CuNa$_{2}$AsS$_{4}$ (I-42m, no. 121) was studied in HISS (remark: doubtful), where its orientationally averaged effective hole mass (harmonic average) equals 1.681 m₀. Within PET-OMAD-S (machine-learned potential), monoclinic disilver carbonate is found to have a volume per atom of 12.2 Å³ per atom. When it is measured, the volume is 12.57 Å³/atom (diffraction). AlCsSe$_{3}$ (Cc, no. 9) (+1.6% biaxial strain in the (001) plane) was studied in BEEF-vdW, where its volume per atom equals 37.0 Å³ per atom. Within DFT (PBEsol), Sr$_{3}$SSe$_{2}$ (Immm, no. 71) (remark: without LO-TO splitting) is found to have a highest-frequency Γ mode without LO–TO splitting of 202 cm^-1. In$_{4}$NSb$_{2}$As (Cm, no. 8) was studied in DFT (PBEsol), where its ΔE$_{f}$ equals 0.06 eV/atom. MgZnCdSe3 (P1) was studied in LDA+U, where its electron effective mass equals 0.12 m₀. ordered CdSe$_{0.5}$Te$_{0.5}$ (P3m1, no. 156) was studied in DFT-LDA (remark: doubtful: it includes the strain energy of another functional's geometry), where its ΔE$_{f}$ equals -0.40 eV/atom. Within r2SCAN+rVV10, In$_{2}$GeCl$_{2}$Br$_{2}$ (Immm, no. 71) is found to have a ΔE$_{f}$ of -0.87 eV/atom. Within DFT (PBEsol), Cd$_{2}$SrRb$_{2}$S$_{4}$ (C2/m, no. 12) is found to have a ΔE$_{f}$ of -1.20 eV/atom. Within HSEsol, ordered Hf$_{0.5}$Zr$_{0.5}$SiO$_{4}$ (I-4, no. 82) (+1.2% biaxial strain in the (001) plane) is found to have a theoretical E$_{g}$ of 5.92 eV. Within SevenNet-l3i5+D3(BJ) (machine-learned potential), Nb$_{2}$TaP$_{3}$ (Imm2, no. 44) is found to have a K$_{0}$ of 197 GPa. CuScSe$_{2}$ (Pnma, no. 62) was studied in r2SCAN+D3(BJ)-ATM (remark: doubtful: it includes the strain energy of another functional's geometry), where its ΔE$_{f}$ equals -1.30 eV/atom. Y3Ru2Ni (P4/mmm) (+2% biaxial strain in the (110) plane, other dimensions held) was studied in HSE06 hybrid DFT (remark: without LO-TO splitting), where its highest-frequency Γ mode without LO–TO splitting equals 206 cm^-1. Within vdW-DF-cx, MnPdO4 (P-1) is found to have a maximum atom-resolved spin moment of 2.669 μ_B. SrLiSb (P6$_{3}$/mmc, no. 194) was studied in HSE06 hybrid DFT, where its volume per atom equals 28.0 Å³ per atom. In experiments on SrLiSb (Pnma), the volume is 27.29 Å³/atom (diffraction). K2InF5 (P4/mmm) was studied in r2SCAN meta-GGA, where its electron effective mass equals 0.64 m₀.